Calculated properties

## PdInSn2 (space group P-3m1)
DFT-PBEsol results
density of states within about 0.2 eV of the Fermi energy: 0.407 states/eV per atom
mean Fermi speed: 7.312 10⁵ m/s

## SiSeS (space group Pban), As substituting for Se, 1 in 16
MACE-MPA-0+D3(BJ) (machine-learned potential) results
remark: doubtful: it relaxed to a cell whose proportions differ from the given one's by over 8%
ΔE_sub: 1.39 eV

## AlScN2 (space group P4/mmm, tetragonal)
DFT (LDA) results
Voigt–Reuss–Hill shear modulus: 187.4 GPa
isotropic Young's modulus in the Voigt–Reuss–Hill (VRH) scheme: 445.6 GPa
ΔE_mix vs. Fm-3m ScN and Fm-3m AlN: 189.1 meV per atom
Poisson's ratio from the Hill-averaged bulk and shear moduli: 0.189
aggregate compressional wave velocity VP: 10.68 km/s
S-wave velocity of the polycrystalline material: 6.611 km/s

## Al4GaAs3Sb2 (space group Cm, monoclinic), silicon substitutional on antimony (site 1 of 2), 1-in-6 replacement
optB88-vdW results
remark: doubtful
net magnetic moment of the simulation cell (spin only): 0.040 μB
largest atomic spin magnetic moment: 0.008 μB

## Hf2SSe2Te (space group P3m1), Br substituting for Te, 25% Br
RPBE results
remark: doubtful
density of states within about 0.4 eV of the Fermi energy: 0.207 states/eV per atom

## AlGa2Sb3 (space group P1, triclinic), cadmium substitutional on gallium (site 2 of 4), 1-in-8 replacement
SevenNet-l3i5 (machine-learned potential) results
ΔE_sub: 0.08 eV

## HfZrGe2O8 (space group I-4)
DFT-PBEsol results
ΔE_mix vs. I41/a HfGeO4 and I41/a ZrGeO4: 0.109 meV per atom

## MoNbB4 (space group P6/mmm, hexagonal), (11-20) facet, 6.2 Å slab
DFT-PBE results
electron work function: 5.12 eV

## CaAlAs (space group P3m1), (11-20) surface, 9.9 Å film
DFT-r2SCAN results
calculated direct band gap: 0.707 eV

## NbTaHf2C4 (space group P4/mmm, tetragonal)
DFT-PBE results
volume: 11.9 Å3/atom

## K3Cl2Br (space group P-3m1, trigonal), neutral bromine vacancy, 36-atom simulation cell
HSE06@PBE results
calculated largest spacing between adjacent energy levels near the Fermi level: 4.496 eV
calculated electronic gap between occupied and empty levels: 0.499 eV
net magnetic moment of the simulation cell (spin only): 0.961 μB
largest atomic spin magnetic moment: 0.006 μB

## Al2Ga3P5 (space group R3m, rhombohedral), (11-20) facet, 5.8 Å slab
DFT-PBE results
CBM depth below vacuum: 5.01 eV

## KFeSe2 (space group C2)
r²SCAN+rVV10 results
largest atomic spin magnetic moment: 3.334 μB
measured: KFeSe2 (C2/c): ordered moment 3 μB (powder, for Fe, neutron diffraction)

## RuCo3Nb2Ti2 (space group Fmmm, orthorhombic)
WC results
density of states within about 0.4 eV of the Fermi energy: 0.946 states/eV per atom
DOS spin polarization near EF: 18.89 %
largest atomic spin magnetic moment: 1.190 μB

## Hf2CSi (space group Imm2)
SevenNet-0 (machine-learned potential) results
Voigt–Reuss–Hill shear modulus: 61.77 GPa
isotropic Young's modulus in the Voigt–Reuss–Hill (VRH) scheme: 162.8 GPa
Poisson's ratio from the Hill-averaged bulk and shear moduli: 0.318
aggregate compressional wave velocity VP: 4.535 km/s
S-wave velocity of the polycrystalline material: 2.345 km/s
θD from elastic constants: 319.2 K

## Ca6O4SeS (space group P-3m1, trigonal), neutral calcium vacancy (next to 3 O and 3 S), 36 atoms per supercell, pure elements as reference
SevenNet-l3i5 (machine-learned potential) results
E_form: 4.93 eV

## CdZnLi2P2 (space group P-4m2, tetragonal)
DFT-PBE results
volume: 17.5 Å3/atom

## Al2GaP2As (space group P1, triclinic), neutral phosphorus vacancy (site 2 of 4), 24-atom simulation cell
DFT-r2SCAN results
remark: doubtful: the moment doesn't fit the electron count, so bands are partly filled on this k-mesh
net magnetic moment of the simulation cell (spin only): 0.887 μB
largest atomic spin magnetic moment: 0.098 μB

## HgZn4Se4Te (space group Imm2)
DFT-PBE results
me*: 0.05 m_0

## Sn3HfS8, 2D form
DFT-PBEsol results
CBM depth below vacuum: 5.86 eV

## SnGeSi2O8 (space group Immm, orthorhombic)
DFT-PBEsol results
volume: 9.3 Å3/atom

## 3R-MoS2 (space group R3m, rhombohedral)
non-SCC DFTB+LJ (tight binding) results
calculated energy band gap: 1.79 eV

## GaScY2N4 (space group Cm, monoclinic), (010) facet, 8.1 Å slab
DFT-r2SCAN results
ionisation energy: 3.44 eV

## GeTe (space group P63/mmc, hexagonal), (10-10) facet, 11.0 Å slab
DFT-PBE results
electron work function: 4.39 eV
measured: GeTe (R3m): work function 4.8 eV (2e+20 carriers per cm³, p-type, from Al-Al2O3-GeTe junction, tunnelling)